First-principles data

- ε-iron monosilicide (P2$_1$3), +1% biaxial strain in the (111) plane: WC (remark: doubtful: the gap is so narrow that the bands may be crossed or inverted) theoretical min. direct gap 0.152 eV [measured: unstrained FeSi (cubic FeSi (B20), P213): smallest direct gap 0.07 eV (single crystal, 7 K, spectroscopic ellipsometry)]
- CSi7 (P3m1): rev-vdW-DF2 (remark: doubtful: it includes the strain energy of another functional's geometry) ΔH$_f$ 0.23 eV atom⁻¹
- chlorargyrite (silver chloride), -1% biaxial strain in the (111) plane: GGA-PBE theoretical band gap 0.89 eV [measured: unstrained AgCl (face-centred cubic, Fm-3m): band gap 3.3 eV]
- WMoO6 (P21/m), +1.5% uniaxial strain along [001]: MACE-MPA-0 (machine-learned potential) total energy per atom referenced to zero strain 1.386 meV/atom, uniaxial stress (tension positive) 2.076 GPa